| Formula | Space group | Case | Method | Remark | Result | experimental value |
|---|---|---|---|---|---|---|
| tetragonal Ba2Mn2Sb3Bi | I4mm | - | GGA-PBE | - | maximum spin magnetic moment on a single atom 3.817 μB | - |
| cubic SrSn3Te4 | Pm-3m | - | rSCAN | - | CBM effective mass 0.13 m_e | - |
| rhombohedral Zn2STe | R3m | under biaxial strain of -1.6% in the (0001) plane | GLLB-SC | - | CBM effective mass 0.16 m_e | - |
| cubic Ni3Pd | Fm-3m | at 2.5 GPa | r²SCAN | - | average volume per atom 11.7 Å^3/atom | - |
| trigonal SrZn2Si2 | P-3m1 | - | GGA-PBE | - | computed E_gap 0.00 eV | - |
| chalcopyrite ZnGeAs2 | - | - | SevenNet-0 (machine-learned potential) | - | C44 21.00 GPa; Voigt-Reuss-Hill Poisson ratio ν_VRH 0.364; longitudinal sound velocity v_l (polycrystalline) 3.991 km s⁻¹; shear sound speed (polycrystalline) 1.844 km s⁻¹; elastic-constant Debye temperature T_D 215.8 K | transverse speed of sound 2.73 km/s, Debye temperature 263 K (from elastic constants) |
| MgScGaSnN4 | Pm | +2.4% biaxial strain in the (100) plane | PW91 | - | energy relative to the unstrained structure 10.81 meV per atom; average in-plane stress (tensile positive) 4.887 GPa | - |
| C15 KBi2 | - | under biaxial strain of +2.4% in the (001) plane | PET-MAD-S 1.6 (machine-learned potential) | - | average volume per atom 36.7 Å^3/atom | - |
| cubic CdZnSc4O8 | F-43m | - | RPBE | - | E_form -2.82 eV per atom | - |
| tetragonal RuNiCu3 | I4mm | - | r2SCAN+rVV10 | doubtful: it includes the strain energy of another functional's geometry | E_form 0.19 eV per atom | - |
| 1T-VS2 | - | keeping the TiS2 lattice | LDA | - | magnetic moment per atom 0.27 μB/atom | - |
| trigonal CdBeSeTe | P3m1 | - | PET-MAD-S 1.6 (machine-learned potential) | - | E_form -0.49 eV per atom | - |
| orthorhombic GaNbO4 | Pmc2_1 | - | GGA-PBEsol | doubtful | CBM effective mass 2.40 m_e | - |
| WMoS4 | - | two-dimensional (2D) nanosheet, keeping the WMoSe4 lattice | GGA-PBE | without LO-TO splitting | highest-frequency Γ mode without LO–TO splitting 423 1/cm | - |
| orthorhombic NbAg | Pmma | - | GGA-PBEsol | - | N(E) within ~0.2 eV of E_F 0.615 states/eV per atom; mean magnitude of the group velocity on the Fermi surface 5.013 10⁵ m/s | - |
| tetragonal HfTiO4 | I-4m2 | -1% axial strain in the [001] direction | PET-OMAD-S (machine-learned potential) | - | average volume per atom 12.5 Å^3/atom | - |
| IrCu5 | R-3m | at 3 GPa | GGA-PBEsol | - | N(E) within ~0.2 eV of E_F 0.622 states/eV per atom | - |
| chalcopyrite CuAlSe2 | I-42d | - | PET-OMat-S (machine-learned potential) | - | E_form -0.63 eV per atom | - |
| B2 RuAl | Pm-3m | - | LDA | - | incompressibility 233 GPa | bulk modulus 208 GPa (polycrystal, experimental column of Table 8) |
| monoclinic Al3As2Sb | Cm | - | SevenNet-l3i5 (machine-learned potential) | without LO-TO splitting | highest-frequency Γ mode without LO–TO splitting 339 1/cm | - |
| orthorhombic TiNbSiGe | Pmm2 | - | RPBE | - | N(E) within ~0.2 eV of E_F 0.541 states/eV per atom | - |
| β′-MoO3 | P2_1/c | under biaxial strain of +1% in the (001) plane | MACE-MPA-0 (machine-learned potential) | doubtful | energy relative to the unstrained structure 0.454 meV per atom; average in-plane stress (tensile positive) 0.513 GPa | - |
| rhombohedral CrCl3 | R-3 | keeping the CrBr3 lattice | r2SCAN+rVV10 | - | maximum spin magnetic moment on a single atom 2.765 μB | unstrained CrCl3 (hexagonal): ordered moment 2.7 μB (for Cr, neutron diffraction) |
| orthorhombic Cu2FeSnS4 | Fmm2 | - | SevenNet-l3i5 (machine-learned potential) | - | average volume per atom 20.0 Å^3/atom | Cu2FeSnS4 (P-42m): volume 19.84 Å³/atom (diffraction) |